Computed values

Formula	Symmetry	Case	experimental value	Theory	Remark	Result
Si$_{4}$H$_{8}$N$_{2}$S$_{2}$	C2/c, #15	-3% biaxial strain in the (100) plane, other dimensions held	-	DD-r²SCANH	-	calculated energy gap 5.60 eV
Ar	Fm-3m	at 4.5 GPa	-	r²SCAN+D3(BJ)	-	cell volume per atom 25.4 Å³ per atom
C7H5AtO2	P21	-	-	r²SCAN+D3(BJ)	doubtful	harmonic average of the effective mass of holes over crystal directions 1.714 m_e
AgPS$_{2}$	P4mm, #99	-	-	MS2	-	formation energy from the elements 0.07 eV atom⁻¹
Pt$_{2}$Se$_{3}$	Cmcm, #63	-	-	HSE06 hybrid DFT	-	calculated energy gap 0.00 eV
NbSiC$_{2}$	P6$_{3}$mc, #186	-	-	r2SCAN meta-GGA	-	theoretical density 4.886 g/cm³; ⟨d$_{NN}$⟩ 1.959 Å; lattice parameter a 3.219 Å; unit-cell edge length c 10.98 Å; average Nb-site bond length (4 nearest neighbors) 2.083 Å
TaW$_{2}$Mo$_{3}$Co$_{7}$	R3m, #160	-	-	r2SCAN meta-GGA	-	cell volume per atom 13.0 Å³ per atom
SnGeSb	P-3m1, #164	-	-	PET-MAD-S 1.6 (machine-learned potential)	-	formation energy from the elements 0.14 eV atom⁻¹
Rh$_{4}$CuAl$_{5}$	P4/mmm, #123	-	-	SOGGA11	-	bulk modulus K 168 GPa
Hf2Ti2IrCu	P4/mmm	-3.6% biaxial strain in the (001) plane	-	r2SCAN meta-GGA	-	lattice parameter a 2.981 Å; unit-cell edge length c 11.08 Å; theoretical density 11.95 g/cm³; ⟨d$_{NN}$⟩ 2.746 Å; shortest Ir–X distance (X in the first shell) 2.675 Å; maximum first-shell bond length around iridium 2.675 Å
WCu3	Fm-3m	-1.2% biaxial strain in the (001) plane	-	DFT (PBEsol)	doubtful: the average over energy may be far from the value at the Fermi level itself, and can even change the other way	near-Fermi-level density of states (DOS, window half-width ≈ 0.2 eV) 0.590 states/eV per atom
HfZrAg	I4mm	-	-	DFT-LDA	doubtful: it includes the strain energy of another functional's geometry	formation energy from the elements -0.12 eV atom⁻¹
beta-indium monoselenide	-	at 1 GPa	-	HSE06+D3	-	cell volume per atom 28.9 Å³ per atom
Cs$_{2}$ScBr$_{5}$	P4/mmm, #123	-	-	PET-OMAD-S (machine-learned potential)	-	lowest zone-center optical phonon frequency (negative if imaginary) 36.39 cm-1
Pt$_{12}$CuNi$_{2}$	I4/m, #87	-	-	EAM (force field)	-	bulk modulus K 274 GPa
FeRu3Al12	Amm2	-2.25% biaxial strain in the (001) plane, other dimensions held	-	HSE06 hybrid DFT	-	calculated minimum direct band gap 1.176 eV
ZrNb$_{2}$Ti$_{3}$Ge$_{2}$Si	Amm2, #38	+2.4% biaxial strain in the (010) plane	-	r2SCAN meta-GGA	-	maximum first-shell bond length around germanium 2.828 Å; strain perpendicular to the (010) plane -1.624 %
Mg$_{3}$Cd$_{2}$ZnO$_{6}$	P3m1, #156	-	-	MACE-MPA-0+D3(BJ) (machine-learned potential)	-	lowest zone-center optical phonon frequency (negative if imaginary) 29.00 cm-1
HfPd4Sn3	R-3m	-	-	DFT (PBEsol)	without LO-TO splitting	ω$_{max}$(Γ) 172 cm-1
BaCu$_{2}$Se$_{2}$	Pnma, #62	+2.4% biaxial strain in the (001) plane	unstrained BaCu2Se2 (Pnma): band gap 1.63 eV (diffuse reflectance)	HSE06 hybrid DFT	-	calculated minimum direct band gap 1.706 eV
Cs$_{3}$AsO$_{4}$ (cesium arsenate)	Imm2, #44	-	Cs3AsO4 (phase not stated): formation enthalpy -1668.5 kJ/mol, or -2.1616 eV/atom (298.15 K)	MACE-MPA-0+D3(BJ) (machine-learned potential)	-	formation energy from the elements -1.86 eV atom⁻¹
ScCr$_{2}$AlO$_{6}$	R3, #146	+1.6% uniaxial strain along [0001]	-	M06	-	calculated energy gap 4.31 eV
C$_{2}$H$_{6}$Cl$_{5}$SeTa	Cmc2$_{1}$, #36	+3.38% shear strain between [001] and [100]	-	MACE-MPA-0+D3(BJ) (machine-learned potential)	-	E$_{strained}$ − E$_{unstrained}$ -0.095 meV/atom; tangential stress -0.053 GPa
In$_{6}$AlP$_{5}$Sb$_{2}$	R3m, #160	+2.4% biaxial strain in the (0001) plane	-	MACE-MPA-0+D3(BJ) (machine-learned potential)	-	cell volume per atom 28.0 Å³ per atom